Crystal; Symmetry; System; Theory; Calculated Eg [eV]; experiment
monoclinic PtB; C2/m; -; HSE; 0.0; -
Ni4AuAl3; P4/mmm; -; HISS; 0.0; -
tetragonal Au2ZrAl; P4/mmm; on the lattice of Au2AgAl; HSE; 0.0; -
monoclinic ZnIn2Cl4; C2/m; -; DD-RSH-CAM; 3.4; -
orthorhombic Ge4SnTe5; Immm; -; HSE; 0.3; -
gray As; R-3m; -1% uniaxial strain along [11-20]; LDA (VWN); 0.0; unstrained As (Cmce): band gap = 0.29 eV (quoted from a scanning tunnelling study)
rhombohedral KBr2; R-3m; -; HSE; 2.8; -
Fe2CuAl3; P4/mmm; +1.5% uniaxial strain along [110], other dimensions held; TM; 0.0; -
Ta2FeCoPt4; Cmmm; -; rMS-RPBEl; 0.0; -
rhombohedral Mg3N2; R-3c; -; HSE; 2.3; Mg3N2 (anti-bixbyite, Ia-3): band gap = 2.8 eV
SiGe; Iba2; -; HISS; 0.0; Si0.5Ge0.5 (alloy, amorphous): optical gap = 1.43 eV (film, hydrogenated a-Si,Ge:H, about 50 at.% Ge, magnetron sputtered, Tauc plot)
orthorhombic Ag2O3; Fdd2; -3% biaxial strain in the (100) plane; HSE; 2.0; -